Crystal, Space group, System, Theory, Atomic volume [Å³/atom], measured
FrAgF5, C2/m, (010) in-plane biaxial strain of +1%, PET-MAD-S 1.6 (machine-learned potential), 18.7, -
BaPdO3, C2/m, -, LDA, 14.3, -
BaSrSn, F-43m, -, PET-OMat-S (machine-learned potential), 46.8, -
Fe2CoGe, P4/mmm, (100) in-plane biaxial strain of -0.5%, r2SCAN+rVV10, 12.0, -
AgCd2GaSe4, I-42m, -, vdW-DF3-opt2, 26.6, -
PtAl, Pnma, -, HSE06, 15.1, -
LaZnAl, Imm2, (001) in-plane biaxial strain of +2%, SevenNet-0 (machine-learned potential), 23.8, -
ordered Cs0.5K0.5MgAs, P4mm, -, PET-OMat-S+D3(BJ) (machine-learned potential), 28.4, -
HfV2Rh9, P-3m1, -, HSE06, 13.8, -
ordered Ba0.5Sr0.5Si2, C222_1, -, PET-OMAD-S (machine-learned potential), 23.8, -
ordered Mg0.5Hg0.25Zn0.25S, P3m1, -, LDA, 21.8, -
gallium, Cmcm, -, PBEsol, 18.2, "volume 18.68 Å³/atom (257 K, diffraction)"
PdB, P-3m1, -, PET-OMAD-S (machine-learned potential), 10.8, -
ScAgGa2, P4/mmm, -, rSCAN, 17.5, -
KSnSe3, P-1, -, LDA, 29.4, -
Ba4SrAu2S4O4, Immm, -, MACE-MPA-0 (machine-learned potential), 23.4, -